Simulation summary

With LDA, we obtain for K3Mg2CdF9 (space group P-3m1) a calculated band gap of 5.21 eV.
With r2SCAN, we obtain for an atomically thin sheet of boron nitride (space group P-6m2) (5 ML) a calculated band gap of 4.94 eV. Experimentally, BN (P-6m2) has an optical gap of 5.83 eV (film, 1 layer, UV-vis absorption).